Calculated properties

According to MACE-MPA-0 (machine-learned potential), InAl2N3 (Cmc2_1) has a volume of 12.1 A^3/atom.
According to r2SCAN+D4, CdMgZn4Se6 (P3m1) has a volume of 24.0 A^3/atom.
At the GFN1-xTB (tight binding) level, SnC3Si12 (P3m1) shows a volume of 18.0 A^3/atom.
At the r2SCAN+D3(BJ)-ATM level, Ag4SO (P-43m) shows a volume of 21.3 A^3/atom.
According to DFT (PBE), SnMg4GeSi2N8 (P1) has a volume of 11.9 A^3/atom.
At the DFT (PBE) level, TaInSr2O6 (P4/mmm) shows a volume of 14.2 A^3/atom. When TaInSr2O6 (C2/m) is measured, the volume is 13.61 Å³/atom (diffraction).
According to DFT (r2SCAN), AlIn2Sc3N6 (P2/m) has a volume of 11.4 A^3/atom.
According to SevenNet-l3i5 (machine-learned potential), Ba2BiTaO6 (C2/m) has a volume of 16.2 A^3/atom.
According to DFT (PBEsol), LiNbO3-type MgTiO3 (R3c) has a volume of 10.2 A^3/atom. When MgTiO3 (R-3) is measured, the volume is 10.25 Å³/atom (diffraction).
At the PET-OMat-S (machine-learned potential) level, Hg2ZnS2Se (P3m1) shows a volume of 25.8 A^3/atom.
At the SevenNet-0 (machine-learned potential) level, Zr2HfSi3O12 (P2) shows a volume of 16.5 A^3/atom.
According to rigid-ion Morse (force field), Zr2SrBaO6 (R3m) (remark: doubtful) has a volume of 14.6 A^3/atom.
At the PET-MAD-S 1.6 (machine-learned potential) level, KGeI3 (R3m) shows a volume of 44.0 A^3/atom.
According to DFT (PBEsol), zinc-blende BP (F-43m) has a volume of 11.6 A^3/atom. When it is measured, the volume is 11.77 Å³/atom (diffraction).
According to DFT (PBEsol), FeLiP (P4/nmm) has a volume of 13.1 A^3/atom.
At the DFT (r2SCAN) level, HfTi2CN2 (Immm) shows a volume of 10.5 A^3/atom.